{"formula": "Sc2GaN3", "sg": "P4/mmm", "case": "lattice fixed to that of Sc2AlN3", "xc": "r2SCAN meta-GGA", "shear modulus (Hill average) [GPa]": 168.3, "Young's modulus (Hill average) [GPa]": 410.3, "elastic constant C11 [GPa]": 476.0, "elastic constant C12 [GPa]": 93.90, "elastic constant C13 [GPa]": 150.1}
{"formula": "CoPdNi6", "sg": "P4/mmm", "xc": "PET-OMat-S (machine-learned potential)", "shear modulus (Hill average) [GPa]": 86.99, "Young's modulus (Hill average) [GPa]": 227.1, "elastic constant C11 [GPa]": 264.8, "elastic constant C12 [GPa]": 159.2, "elastic constant C13 [GPa]": 158.9, "elastic constant C33 [GPa]": 268.0}
{"formula": "Nb4VC2N3", "sg": "P-6m2", "xc": "PET-MAD-S 1.6 (machine-learned potential)", "shear modulus (Hill average) [GPa]": 178.2, "Young's modulus (Hill average) [GPa]": 432.3, "elastic constant C11 [GPa]": 485.6, "elastic constant C12 [GPa]": 115.9, "elastic constant C13 [GPa]": 101.5, "elastic constant C33 [GPa]": 666.0}
{"formula": "gamma-TiAl", "sg": "P4/mmm", "xc": "EAM (force field)", "shear modulus (Hill average) [GPa]": 22.52, "Young's modulus (Hill average) [GPa]": 61.02, "elastic constant C11 [GPa]": 137.4, "elastic constant C12 [GPa]": 42.42, "elastic constant C13 [GPa]": 55.75, "elastic constant C33 [GPa]": 72.67, "experiment": "TiAl (γ, P4/mmm): shear modulus 75.7 GPa (298 K), Young's modulus 185 GPa (298 K)"}
{"formula": "GaP", "xc": "GGA-PBEsol", "shear modulus (Hill average) [GPa]": 52.69, "Young's modulus (Hill average) [GPa]": 130.9, "elastic constant C11 [GPa]": 134.0, "elastic constant C12 [GPa]": 59.81, "elastic constant C44 [GPa]": 66.65, "experiment": "shear modulus 56.5 GPa, Young's modulus 142 GPa, C11 141 GPa, C12 62.53 GPa (single crystal, 300 K), C44 71.6 GPa (293 K)"}
{"formula": "BaZnSbF", "sg": "P4/nmm", "case": "lattice fixed to that of BaZnAsF", "xc": "PET-MAD-S 1.6+D3(BJ) (machine-learned potential)", "shear modulus (Hill average) [GPa]": 30.23, "Young's modulus (Hill average) [GPa]": 80.70, "elastic constant C11 [GPa]": 146.4, "elastic constant C12 [GPa]": 53.65, "elastic constant C13 [GPa]": 68.38, "elastic constant C33 [GPa]": 83.82}
{"formula": "wurtzite CdSe", "xc": "GGA-PBEsol", "shear modulus (Hill average) [GPa]": 14.81, "Young's modulus (Hill average) [GPa]": 40.58, "elastic constant C11 [GPa]": 72.93, "elastic constant C12 [GPa]": 44.50, "elastic constant C13 [GPa]": 37.99, "experiment": "shear modulus 15.3 GPa, Young's modulus 50 GPa, C11 74.1 GPa, C12 45.2 GPa, C13 39.26 GPa (single crystal, 300 K)"}
{"formula": "wurtzite CdS", "sg": "P63mc", "xc": "MACE-MPA-0 (machine-learned potential)", "shear modulus (Hill average) [GPa]": 14.73, "Young's modulus (Hill average) [GPa]": 40.33, "elastic constant C11 [GPa]": 70.67, "elastic constant C12 [GPa]": 44.94, "elastic constant C13 [GPa]": 35.32, "elastic constant C33 [GPa]": 87.73, "experiment": "shear modulus 15 GPa, Young's modulus 42 GPa (hexagonal, 293 K, polycrystal average from single-crystal data), C11 84.2 GPa (hexagonal (6mm), single crystal), C12 58.1 GPa (wurtzite, 300 K), C13 47.3 GPa (greenockite, single crystal, 298 K), C33 93.6 GPa (hexagonal, single crystal, constant electric field)"}